We ran SevenNet-l3i5 (machine-learned potential) on Al2LuScO6 [P-6m2] and found that its lowest optical phonon frequency at Γ (imaginary shown as negative) is -170.4 cm⁻¹. We ran vdW-DF2 on Sb2SiO5 [Imm2] (remark: doubtful: it includes the strain energy of another functional's geometry) and found that its E_f is -1.45 eV atom⁻¹. We ran PBE+U on Cd3V2O8 [Pmc2_1] and found that its atomic volume is 14.8 Å³/atom. We ran SevenNet-l3i5 (machine-learned potential) on Ge2SeTe [Cm] (-1% biaxial strain in the (010) plane) and found that its atomic volume is 25.7 Å³/atom. We ran DFT-PBEsol on MoAg6 [Fm-3m] (fixed MoHg6 cell) (remark: doubtful) and found that its magnetic moment per atom is 0.60 μB/atom. We ran CHGNet 0.3.0 (machine-learned potential) on ordered Sn0.5Ge0.5O2 [Cmmm] (under biaxial strain of +1% in the (001) plane) (remark: without LO-TO splitting) and found that its maximum zone-center phonon frequency (no LO-TO splitting) is 703 cm⁻¹. We ran DFT-PBEsol on Mg2CdZnSe4 [P3m1] and found that its lowest optical phonon frequency at Γ (imaginary shown as negative) is 32.36 cm⁻¹. We ran DFT-PBEsol on SrTiNi2Zn [Amm2] (under biaxial strain of -1% in the (001) plane) and found that its calculated E_gap is 0.00 eV. We ran DFT (LDA) on HfSiO4 [I41md] (remark: doubtful: the result may have an error that comes from the set-up or the analysis) and found that its CBM effective mass is 0.71 m_e. When wurtzite BP is calculated with BLYP, the single-crystal elastic constant C33 is 420.0 GPa, the single-crystal elastic constant C44 is 135.6 GPa, the VRH Poisson's ratio is 0.103, the empirical-model Hv is 24.16 GPa, the speed of sound (longitudinal, polycrystalline) is 11.24 km/s and the isotropic aggregate V_S is 7.477 km/s. In experiments on BP (F-43m), the Poisson's ratio is 0.19. In experiments on BP (sphalerite, F-43m), the Knoop hardness is 31.38 GPa. When Cd2STe [P3m1] is calculated with PW91 (remark: doubtful: the gap is so narrow that the bands may be crossed or inverted), the calculated minimum vertical band gap is 0.098 eV. We ran LAK on FePtNi6 [P4/mmm] and found that its DOS near E_F (about ±0.2 eV) is 0.864 states/eV per atom, its spin polarization P close to the Fermi level is -68.42 % and its maximum site-projected spin moment is 3.164 μ_B. When hexagonal YAlO3 [P63/mmc] (-1.6% uniaxial strain along [1-100]) is calculated with TPSS, the calculated minimum vertical band gap is 4.254 eV. When BaSrFeBiO6 [F-43m] ([110] axis strained uniaxially by +1%) is calculated with DFT-PBEsol (remark: not the ground state), the atomic volume is 13.7 Å³/atom. When HfTaW2Mo2 [Imm2] is calculated with LAK, the DOS near E_F (about ±0.2 eV) is 0.429 states/eV per atom. When AlInO3 [R3c] (P = 5 GPa) is calculated with DFT-PBE, the relative volume variation is -2.875 %. When CsRbW4S12 [F-43m] is calculated with DFT-PBEsol, the E_f is -0.45 eV atom⁻¹. When Ag5CuSn2 [Pm] (under biaxial strain of +0.8% in the (001) plane) is calculated with DFT-r2SCAN, the DOS near E_F (about ±0.2 eV) is 0.266 states/eV per atom, the total energy per atom referenced to zero strain is 0.668 meV per atom and the mean in-plane normal stress in the tension-positive convention is 0.768 GPa. When CuAu-type CuInSe2 (under biaxial strain of -2% in the (001) plane) is calculated with WC (remark: without LO-TO splitting), the maximum zone-center phonon frequency (no LO-TO splitting) is 216 cm⁻¹. As measured, unstrained CuInSe2 (I-42d) has a highest zone-centre phonon of 212 cm⁻¹ (unpolarised far-infrared reflectivity). We ran DFT-PBE on Li4AgCl5 [R-3m] ([11-20] axis strained uniaxially by +2%) and found that its calculated E_gap is 3.20 eV. We ran DFT-PBE on ordered NiGe0.5Si0.5 [Pmm2] and found that its DOS near E_F (about ±0.2 eV) is 0.322 states/eV per atom and its average band velocity magnitude at E_F is 5.710 10⁵ m/s. We ran SevenNet-l3i5 (machine-learned potential) on ZrTaSe2Te2 [P2/m] (remark: doubtful: it relaxed to a cell whose proportions differ from the given one's by over 8%) and found that its E_f is -0.80 eV atom⁻¹. When a sheet of GeTe is calculated with DFT-PBEsol, the valence band maximum below the vacuum level is 4.09 eV. When NbN [Fm-3m] is calculated with PW91, the VRH Poisson's ratio is 0.324, the speed of sound (longitudinal, polycrystalline) is 7.597 km/s, the isotropic aggregate V_S is 3.879 km/s and the Debye temperature (elastic) is 585.0 K. In the lab, it shows a Poisson's ratio of 0.26 (sound velocity) and a Debye temperature of 363 K (calorimetric, heat capacity). In the lab, NbN (hexagonal epsilon-NbN, P63/mmc) shows a longitudinal speed of sound of 8.77 km/s (ceramic, 300 K, ultrasonic interferometry) and a transverse speed of sound of 4.91 km/s (ceramic, 300 K, ultrasonic interferometry). When Al4P2AsSb [Pmm2] (-3% biaxial strain in the (010) plane, other dimensions held) is calculated with DFT-PBEsol (remark: doubtful: the gap is so narrow that the bands may be crossed or inverted), the calculated E_gap is 0.14 eV. We ran DFT-PBE on MnSe [Cmc21] and found that its maximum site-projected spin moment is 4.463 μ_B. When PdAu [R-3m] (under biaxial strain of +1% in the (0001) plane) is calculated with DFT-PBE, the average band velocity magnitude at E_F is 4.919 10⁵ m/s. We ran DFT-PBEsol on PbMn2SeTe2 [Imm2] and found that its E_f is -0.02 eV atom⁻¹. When TiTe2 [R3m] is calculated with rev-vdW-DF2, the mass density is 6.204 g/cm³, the mean distance to the closest neighbouring atom is 2.787 angstrom, the unit cell dimension a is 3.741 angstrom, the c-axis length is 20.07 angstrom and the average distance from the Ti site to its 6 nearest neighbors is 2.790 angstrom. Experiment gives TiTe2 (P-3m1) a density of 6.28 g/cm³. When Cd4ZnSe4Te [R3m] ([0001] axis strained uniaxially by -1%) is calculated with HSEsol, the calculated minimum vertical band gap is 0.670 eV. When SnSi2Ge3 [I-4m2] is calculated with DFT-PBE, the atomic volume is 24.5 Å³/atom. We ran Stillinger-Weber (force field) on ordered ZnS0.5Se0.5 [P3m1] ([11-20] axis strained uniaxially by +1.5%) (remark: without LO-TO splitting) and found that its maximum zone-center phonon frequency (no LO-TO splitting) is 444 cm⁻¹.